orthorhombic CoSbO4 in No. 74, (1 1 0)-oriented surface, thickness t = 4.2 Å / PBE+rVV10L / electron affinity: 5.2 eV
monoclinic InGaAlN3 in No. 4, (1 0 0)-oriented surface, thickness t = 9.8 Å / PBEsol / electron affinity: 4.1 eV
orthorhombic In2NP in No. 31, (1 0 0)-oriented surface, thickness t = 3.8 Å / PBEsol / electron affinity: 3.9 eV
rhombohedral In2PAs in No. 160, (11-20)-oriented surface, thickness t = 6.4 Å / LDA / electron affinity: 4.6 eV
monoclinic MgSnO2 in No. 11, (0 1 0)-oriented surface, thickness t = 5.3 Å / AM05 / electron affinity: 2.7 eV
trigonal AlBN2 in No. 156, (11-20)-oriented surface, thickness t = 7.1 Å / WC / electron affinity: 2.5 eV
zinc(II) selenide (ZnSe), (1 1 0)-oriented surface, thickness t = 12.2 Å / r²SCAN / electron affinity: 3.9 eV; vs measured: electron affinity 4.12 eV ((110) face, photoemission ionisation energy minus band gap)
CdGeI6 in P312, sheet, 1 layer / PBE+D3(BJ) / electron affinity: 5.7 eV
tetragonal PbZnPF in No. 129, (1 0 0)-oriented surface, thickness t = 5.9 Å / PBEsol / electron affinity: 4.1 eV
trigonal copper indium oxide (CuInO2) in No. 156, (11-20)-oriented surface, thickness t = 3.5 Å / PBEsol / electron affinity: 4.3 eV
rhombohedral LaYGeI2 in No. 160, two-dimensional structure, 1L / HSE06 (remark: doubtful) / electron affinity: 4.2 eV
orthorhombic hafnia (HfO2) in No. 29, (1 0 0)-oriented surface, thickness t = 7.8 Å / HSE06@PBE / electron affinity: 2.4 eV; vs measured: HfO2 (phase not stated): electron affinity 2.7 eV
orthorhombic sodium plumbite (Na2PbO2) in No. 19, (0 1 0)-oriented surface, thickness t = 13.5 Å / PBEsol / electron affinity: 1.8 eV
gallium(III) nitride (GaN), (10-10)-oriented surface, thickness t = 8.4 Å / PBE0@PBE / electron affinity: 3.5 eV; vs measured: electron affinity 4.06 eV ((10-10) face, scanning tunnelling spectroscopy in vacuum)
monoclinic magnesium metasilicate (MgSiO3) in No. 12, (1 0 0)-oriented surface, thickness t = 18.5 Å / PBE+D3(BJ) / electron affinity: 3.1 eV
scheelite-type hafnium germanate, (0 0 1)-oriented surface, thickness t = 10.4 Å / HSE06@PBE / electron affinity: 3.2 eV